Computed values

compound  space group  system  method  remark  result  measured
orthorhombic Ti2Pd3  Cmcm  -  DFT (r2SCAN)  -  density of states within about 0.4 eV of the Fermi level 0.770 states/eV per atom  -
Bi4Sb2S9  -  sheet  DFT (r2SCAN)  doubtful  hole mass (harmonic mean over directions) 1.217 m_e  -
(100)-oriented tetragonal Hf2Ag surface  I4/mmm  8.0 Å film  DFT-PBE  -  work function 3.47 eV  -
tetragonal tantalum disilicide  I4/mmm  -  SevenNet-0 (machine-learned potential)  -  volume 15.0 Å³ per atom  TaSi2 (P6422): volume = 14.47 Å³/atom (diffraction)
ZrTi4N5  C2/m  neutral Ti vacancy (site 1 of 2), 30-atom cell, from the pure elements  r2SCAN+D3(BJ)  doubtful: it includes the strain energy of another functional's geometry  defect formation energy 3.10 eV  -
L10 VIr  P4/mmm  neutral Ir vacancy, under +0.75% of biaxial strain in the (001) plane, 32-atom cell  DFT-PBEsol  -  density of states within about 0.4 eV of the Fermi level 1.066 states/eV per atom  -
β-silicon nitride  -  gallium dopant on a silicon site (GaSi), 1 in 12  PET-OMat-S (machine-learned potential)  -  substitution energy 3.08 eV  -
trigonal RuIrCo  P3m1  neutral ruthenium on the cobalt site (RuCo), 27-atom cell  DFT (r2SCAN)  -  density of states within about 0.4 eV of the Fermi level 1.038 states/eV per atom; spin polarisation near the Fermi level -15.01 %; largest spin moment on one atom 1.770 μB  -